Calculated properties

With PBE0, we obtain for Cd₄HgS₅ (cadmium mercury sulfide) (space group I4̄m2) a calculated smallest direct gap of 2.183 eV.

Calculations on Ga₅AlN₆ (gallium aluminum nitride) (space group Cm) (-1.2% (001) biaxial strain) with HSE06@PBE yield a calculated smallest direct gap of 3.659 eV.

With r2SCAN meta-GGA, we obtain for MoWS₂Se₂ (space group P6̄m2) a calculated smallest direct gap of 0.795 eV. In experiments on MoWS2Se2 (alloy, P63/mmc), the optical gap is 1.74 eV (nanostructure, UV-Vis absorbance).

With PBE0@PBE, we obtain for Ga3AlO6 (space group Cm) (+3% uniaxial strain along [001]) a calculated smallest direct gap of 5.338 eV. In the lab, Al0.5Ga1.5O3 (alloy, monoclinic beta, C2/m) shows a band gap of 5.15 eV (film, XPS energy loss onset).

Calculations on BaAlBO₃F₂ (space group P6̄2c) (-1.5% (0001) biaxial strain, out-of-plane dimension fixed) with PBE0@PBE yield a calculated smallest direct gap of 9.382 eV. In the lab, unstrained BaAlBO3F2 (P-62c) shows an optical gap of 7.52 eV (UV absorption edge).

With HSE06@PBE, we obtain for KH2PO3S (space group Cm) (+3% biaxial strain in the (100) plane) a calculated smallest direct gap of 5.912 eV.

With DFT-LDA, we obtain for SnSi₇ (tin silicide) (space group P4̄m2) (keeping the GeSi₇ lattice) (remark: doubtful: the gap is so narrow that the bands may be crossed or inverted) a calculated smallest direct gap of 0.164 eV.

With PW91, we obtain for LaYO₃ (lanthanum yttrium oxide) (space group R3̄c) a calculated smallest direct gap of 4.207 eV.